Simulation summary

| compound | symmetry | system | measured | functional | remark | top optical phonon [cm-1] |
|---|---|---|---|---|---|---|
| inverse perovskite Ca$_{3}$SnO | - | - | - | r2SCAN | without LO-TO splitting | 304 |
| hexagonal WS$_{2}$ (tungsten disulfide) | P6$_{3}$/mmc | under biaxial strain of +2% in the (0001) plane, other dimensions fixed | unstrained WS2 (P63/mmc): highest zone-centre phonon = 438.3 cm⁻¹ (powder, 300 K, infrared reflectance) | PBE+D3(BJ) | without LO-TO splitting | 428 |
| cubic LiCaZn$_{2}$ | F-43m | - | - | RPBE | without LO-TO splitting | 327 |
| orthorhombic NbNiGe$_{2}$Si$_{2}$ | F222 | - | - | MACE-MPA-0 (machine-learned potential) | without LO-TO splitting | 288 |
| monoclinic In$_{2}$Ga$_{2}$NAs$_{3}$ | Pm | - | - | PET-OMat-S (machine-learned potential) | without LO-TO splitting | 453 |
| wurtzite ZnTe | P63mc | -2% uniaxial strain along [0001] | unstrained ZnTe (F-43m): highest zone-centre phonon = 176.8 cm⁻¹ (inelastic neutron scattering at room temperature) | PBEsol | without LO-TO splitting | 191 |
| rhombohedral RbNaO$_{8}$I$_{2}$ | R-3m | - | - | SevenNet-l3i5+D3(BJ) (machine-learned potential) | without LO-TO splitting | 838 |
| cubic PbHfMoO$_{6}$ | F-43m | keeping the BaHfMoO$_{6}$ lattice | - | PET-MAD-S 1.6 (machine-learned potential) | without LO-TO splitting | 884 |
| CuPt-ordered InGaP2 | R3m | - | InGaP2 (alloy, F-43m): highest zone-centre phonon = 372 cm⁻¹ (infrared transmission) | WC | without LO-TO splitting | 352 |
| orthorhombic TaNb$_{3}$N$_{4}$ | Pmm2 | - | - | PET-OMAD-S (machine-learned potential) | without LO-TO splitting | 545 |
| Ag2NiSn | Fm-3m | - | - | PBE | without LO-TO splitting | 149 |
| orthorhombic NbMo | Cmmm | - | - | MACE-MPA-0 (machine-learned potential) | without LO-TO splitting | 226 |
| tetragonal TiTaCo$_{2}$ | P4/mmm | - | - | SevenNet-0 (machine-learned potential) | without LO-TO splitting | 187 |
| YAlN2 | P4/mmm | on the lattice of ScAlN2 | - | PET-MAD-S 1.6+D3(BJ) (machine-learned potential) | without LO-TO splitting | 830 |
| monoclinic NaCuH$_{2}$Se$_{2}$ | C2 | - | - | r2SCAN | doubtful: it relaxed to a cell whose proportions differ from the given one's by over 8%; without LO-TO splitting | 2284 |
| monoclinic ZrTa$_{2}$Nb$_{3}$N$_{6}$ | Cm | - | - | PET-MAD-S 1.6 (machine-learned potential) | without LO-TO splitting | 680 |